{"formula": "(10-10)-oriented V4Au2CN surface", "sg": "P-3m1, no. 164", "case": "d_slab = 5.0 Å", "xc": "GGA-PBEsol", "computed band-gap energy [eV]": 0.00}
{"formula": "CaLa2Ir", "case": "(11-20) film, thickness ≈ 8 Å, indices referred to the ordered cell", "xc": "HISS", "computed band-gap energy [eV]": 0.00}
{"formula": "(100)-oriented Cs4RuO4 surface", "sg": "I4/m, no. 87", "case": "d_slab = 12.8 Å", "xc": "HISS", "remark": "not the ground state", "computed band-gap energy [eV]": 2.18}
{"formula": "sodium chromate(VI) (Na2CrO4)", "sg": "I-42m, no. 121", "case": "(100) face, d_slab = 8.3 Å", "xc": "HSE12s", "computed band-gap energy [eV]": 4.50}
{"formula": "L12 MnPt3", "sg": "Pm-3m", "case": "(311) surface, 3.5 Å film", "xc": "DFT-LDA", "computed band-gap energy [eV]": 0.00}
{"formula": "Hg2MgZn7Se2Te8", "sg": "Cm, no. 8", "xc": "HSE", "computed band-gap energy [eV]": 1.12}
{"formula": "(110)-oriented Ca3FeN3 surface", "sg": "Cmcm, no. 63", "case": "d_slab = 12.8 Å", "xc": "PBEsol+DMFT", "computed band-gap energy [eV]": 0.00}
{"formula": "o-hafnium(IV) oxide", "sg": "Pca21, no. 29", "xc": "HSE", "computed band-gap energy [eV]": 6.08, "experimental value": "HfO2 (monoclinic, P21/c): band gap 5.7 eV"}
{"formula": "(100)-oriented CaPdAuGa2 surface", "sg": "P4/nmm, no. 129", "case": "d_slab = 4.2 Å", "xc": "HISS", "computed band-gap energy [eV]": 0.00}
{"formula": "(10-10)-oriented delafossite silver aluminium oxide surface", "sg": "R-3m, no. 166", "case": "d_slab = 6.7 Å", "xc": "GGA-PBEsol", "computed band-gap energy [eV]": 0.00, "experimental value": "bulk AgAlO2 (3-layer polytype, R-3m): band gap 3.2 eV (powder, diffuse reflectance)"}
{"formula": "(010)-oriented Ti2CrCN2 surface", "sg": "Immm, no. 71", "case": "d_slab = 8.3 Å", "xc": "HSE", "computed band-gap energy [eV]": 0.00}
{"formula": "Y3ZnGa2", "case": "(110) film, about 10 Å thick, with Al for the outermost Ga", "xc": "HSE", "computed band-gap energy [eV]": 0.00}
{"formula": "(001)-oriented RbBeI3 surface", "sg": "C2/m, no. 12", "case": "d_slab = 12.0 Å", "xc": "HISS", "computed band-gap energy [eV]": 5.36}
{"formula": "(100)-oriented SrAg2GaGe surface", "sg": "I4mm, no. 107", "case": "d_slab = 6.7 Å", "xc": "HSE", "computed band-gap energy [eV]": 0.00}
{"formula": "ZrMo2Se4Te2", "sg": "Cm, no. 8", "case": "sheet, layer count 2", "xc": "HSE06+D3(BJ)", "computed band-gap energy [eV]": 0.00}
{"formula": "(100)-oriented Pt5Cu4 surface", "sg": "I4/mmm, no. 139", "case": "d_slab = 4.0 Å", "xc": "GGA-PBEsol", "computed band-gap energy [eV]": 0.00}
{"formula": "Rb2KAt3", "sg": "P-3m1", "xc": "HISS", "computed band-gap energy [eV]": 4.17}
{"formula": "(10-10)-oriented GaAl2C surface", "sg": "P63/mmc, no. 194", "case": "d_slab = 10.6 Å", "xc": "GGA-PBEsol", "computed band-gap energy [eV]": 0.00}
{"formula": "BaPt2Zn4", "case": "(100) film, about 8 Å thick, orientation given in the ordered crystal's axes, with gallium in place of the outermost zinc", "xc": "HSEsol", "computed band-gap energy [eV]": 0.00}
{"formula": "pyrite lithium superoxide", "xc": "HISS", "computed band-gap energy [eV]": 0.00}
{"formula": "Y2TeSe", "sg": "P63/mmc", "case": "(11-20) surface, 8.2 Å film", "xc": "HSE", "computed band-gap energy [eV]": 0.00}
{"formula": "Cr3Ir", "sg": "Pm-3n, no. 223", "xc": "GGA-PBEsol", "computed band-gap energy [eV]": 0.00, "experimental value": "band gap 0 eV (a metal, no gap)"}
{"formula": "(11-20)-oriented Ca2MgS3 surface", "sg": "P-3m1, no. 164", "case": "d_slab = 9.7 Å", "xc": "PBEsol+D3(BJ)", "computed band-gap energy [eV]": 2.05}
{"formula": "LaYCu2Si2", "case": "(11-20) film, thickness ≈ 8 Å, indices referred to the ordered cell", "xc": "HSE", "computed band-gap energy [eV]": 0.00}
{"formula": "(001)-oriented HfMoGe surface", "sg": "Pnma, no. 62", "case": "d_slab = 12.4 Å", "xc": "HSE", "computed band-gap energy [eV]": 0.00}
{"formula": "Cs3K2AuAs2", "sg": "R-3m, no. 166", "xc": "GGA-PBEsol", "computed band-gap energy [eV]": 0.97}
{"formula": "SnSi2Ge3", "sg": "C2221, no. 20", "xc": "GLLB-SC", "computed band-gap energy [eV]": 0.75}
{"formula": "Li3ScBi2", "sg": "C2/m, no. 12", "xc": "HSE", "computed band-gap energy [eV]": 0.00}
{"formula": "Al4GaN3As2", "sg": "P1, no. 1", "xc": "r²SCAN", "computed band-gap energy [eV]": 1.53}
{"formula": "(001)-oriented Fe6Co surface", "sg": "I4/mmm, no. 139", "case": "d_slab = 9.8 Å", "xc": "PBEsol+SOC", "computed band-gap energy [eV]": 0.00}
{"formula": "HfTaZr", "sg": "P3m1, no. 156", "xc": "HSE", "computed band-gap energy [eV]": 0.00}
{"formula": "Pb2CdSSe2", "sg": "Imm2, no. 44", "xc": "GGA-PBEsol", "computed band-gap energy [eV]": 0.22}